DFT results

B20 ruthenium monosilicide, -3% biaxial strain in the (111) plane; DFT-r2SCAN (remark: without LO-TO splitting); highest zone-center phonon frequency 480 cm⁻¹
CsPdO6Br (space group P312, no. 149); DFT-HSE06 (remark: without LO-TO splitting); highest zone-center phonon frequency 695 cm⁻¹
ZrNbMo4 (space group P-3m1, no. 164); PET-OMat-S (machine-learned potential) (remark: without LO-TO splitting); highest zone-center phonon frequency 263 cm⁻¹
Cu4TiTe4 (space group I-42m, no. 121), at 2 GPa; DFT-PBEsol (remark: without LO-TO splitting); highest zone-center phonon frequency 291 cm⁻¹
LaYAgZn (space group F-43m, no. 216); SOGGA (remark: without LO-TO splitting); highest zone-center phonon frequency 131 cm⁻¹
Ni3SnN (space group Pm-3m, no. 221), +1.5% biaxial strain in the (111) plane; DFT-PBEsol (remark: without LO-TO splitting); highest zone-center phonon frequency 493 cm⁻¹
InAlS2 (space group C2/c, no. 15); PET-OMat-S (machine-learned potential) (remark: without LO-TO splitting); highest zone-center phonon frequency 488 cm⁻¹
KNaPH (space group P3m1, no. 156); MACE-MPA-0 (machine-learned potential) (remark: without LO-TO splitting); highest zone-center phonon frequency 1983 cm⁻¹
RuCuAl (space group P-3m1, no. 164); DFT-HSE06 (remark: without LO-TO splitting); highest zone-center phonon frequency 348 cm⁻¹
CsRbK2Cd4As4 (space group C2/m), +1.2% uniaxial strain along [001]; MACE-MPA-0 (machine-learned potential) (remark: without LO-TO splitting); highest zone-center phonon frequency 188 cm⁻¹
Ag10PtAu (space group Fmmm, no. 69), +1.5% biaxial strain in the (100) plane; DFT-r2SCAN (remark: without LO-TO splitting); highest zone-center phonon frequency 169 cm⁻¹
NaZn2GaO4 (space group I-42m, no. 121), +1% biaxial strain in the (110) plane; DFT-r2SCAN (remark: without LO-TO splitting); highest zone-center phonon frequency 648 cm⁻¹
SnHg3S4 (space group P-43m, no. 215); DFT-r2SCAN (remark: without LO-TO splitting); highest zone-center phonon frequency 259 cm⁻¹
cooperite (platinum(II) sulfide), -1.5% uniaxial strain along [100], other dimensions held; DFT-r2SCAN (remark: without LO-TO splitting); highest zone-center phonon frequency 482 cm⁻¹
LiKSO4 (space group I-4, no. 82); DFT-HSE06 (remark: without LO-TO splitting); highest zone-center phonon frequency 1132 cm⁻¹
InGa3P2As2 (space group R3m, no. 160); PET-OMat-S (machine-learned potential) (remark: without LO-TO splitting); highest zone-center phonon frequency 341 cm⁻¹
SrAsPN4 (space group Cc, no. 9), on the lattice of CaAsPN4; DFT-r2SCAN (remark: without LO-TO splitting); highest zone-center phonon frequency 1083 cm⁻¹
SrNiCl6 (space group R-3m, no. 166); DFT (LDA) (remark: without LO-TO splitting); highest zone-center phonon frequency 347 cm⁻¹
Ga2Al2P3N (space group P3m1); SevenNet-0 (machine-learned potential) (remark: without LO-TO splitting); highest zone-center phonon frequency 623 cm⁻¹
NiInSn (space group Ima2, no. 46); PET-OMat-S (machine-learned potential) (remark: without LO-TO splitting); highest zone-center phonon frequency 181 cm⁻¹
TaPd (space group P4/nmm), +3% biaxial strain in the (001) plane; optB88-vdW (remark: without LO-TO splitting); highest zone-center phonon frequency 176 cm⁻¹
Fr2KAsH2F4 (space group I4/mmm, no. 139); PET-MAD-S 1.6 (machine-learned potential) (remark: without LO-TO splitting); highest zone-center phonon frequency 1225 cm⁻¹
Ga2O3 (space group Pbcn), -0.5% biaxial strain in the (010) plane; DFT-PBEsol (remark: without LO-TO splitting); highest zone-center phonon frequency 716 cm⁻¹ [experiment: unstrained Ga2O3 (beta, monoclinic, C2/m): highest zone-centre phonon 767.3 cm⁻¹ (293 K, polarized micro-Raman)]
Ni2Co3Pd (space group P-6m2, no. 187), -1% biaxial strain in the (11-20) plane; DFT-PBEsol (remark: without LO-TO splitting); highest zone-center phonon frequency 316 cm⁻¹
MgCdZnTe3 (space group Cm, no. 8); DFT-r2SCAN (remark: without LO-TO splitting); highest zone-center phonon frequency 256 cm⁻¹
B20 PtAl (space group P213, no. 198), +1.2% uniaxial strain along [111]; DFT-HSE06 (remark: without LO-TO splitting); highest zone-center phonon frequency 346 cm⁻¹
Sr4ZrPb3O12 (space group P-1, no. 2), -0.8% biaxial strain in the (010) plane; DFT-PBEsol (remark: without LO-TO splitting); highest zone-center phonon frequency 679 cm⁻¹
MoAu3 (space group Pmmn, no. 59); DFT-PBEsol (remark: without LO-TO splitting); highest zone-center phonon frequency 185 cm⁻¹
Mo2Ru (space group I4/mmm); HSEsol (remark: without LO-TO splitting); highest zone-center phonon frequency 299 cm⁻¹
WC-type niobium nitride (space group P-6m2, no. 187), +3% shear strain between [11-20] and [1-100]; SevenNet-l3i5 (machine-learned potential) (remark: without LO-TO splitting); highest zone-center phonon frequency 541 cm⁻¹
CdZrZn2 (space group P4/mmm, no. 123), on the lattice of MgZrZn2; DFT-r2SCAN (remark: without LO-TO splitting); highest zone-center phonon frequency 198 cm⁻¹
Ca4N2ClI (space group R-3m, no. 166), -1.2% biaxial strain in the (11-20) plane; DFT-HSE06 (remark: without LO-TO splitting); highest zone-center phonon frequency 503 cm⁻¹